- ZnHgCd₄Te₆ (P3m1, No. 156), uniaxial [0001] strain of +3%: Stillinger-Weber (force field) strain energy per atom 5.161 meV/atom, σ_uniaxial (tensile > 0) 1.700 GPa
- HfK₂PoO₆ (Fm3̄m, No. 225): AM05 heat of formation -1.83 eV per atom
- In₅RuU (P4/mmm, No. 123): MACE-MPA-0 (machine-learned potential) (remark: not the ground state) elastic tensor component C44 56.91 GPa, ν_VRH 0.269, v_L (polycrystal) 3.966 km s⁻¹, transverse wave speed c_T in a polycrystalline solid 2.230 km s⁻¹, θ_D^el 258.6 K
- InPdPtPr (P6₃mc, No. 186): PBEsol density of states N(E) averaged over approximately E_F ± 0.2 eV 2.285 states/eV per atom, spin polarisation of the electronic states near the Fermi level 77.83 %, largest atomic spin magnetic moment 1.901 Bohr magnetons
- ZrSiC₂ (P3m1, No. 156): r²SCAN a-axis lattice constant 3.356 Å, c-axis length 27.45 Å, ρ 4.446 g/cm3, average nearest-neighbor distance ⟨d_NN⟩ 1.966 Å
- FeCo (P3̄m1, No. 164): r²SCAN elastic tensor component C13 101.0 GPa, elastic tensor component C33 412.9 GPa, elastic tensor component C44 103.8 GPa, largest atomic spin magnetic moment 3.034 Bohr magnetons, ν_VRH 0.255, v_L (polycrystal) 6.540 km s⁻¹ [measured: FeCo (ordered CsCl type, Pm-3m): ordered moment 3.05 μB (for Fe, approximate)]
- CuGaSi2O6 (R3), -2% biaxial strain in the (0001) plane: rSCAN average electron effective mass 0.38 m_0
- In₂Co (Fddd, No. 70): r²SCAN a-axis lattice constant 5.160 Å, lattice constant b 9.486 Å, c-axis length 17.68 Å, ρ 8.859 g/cm3, average nearest-neighbor distance ⟨d_NN⟩ 2.656 Å, shortest bond length from Co to its first coordination sphere 2.653 Å [measured: a = 5.282, b = 9.402, c = 17.846 Å (diffraction, on the paper's own axes), density 8.68 g/cm³ (CuMg2 type)]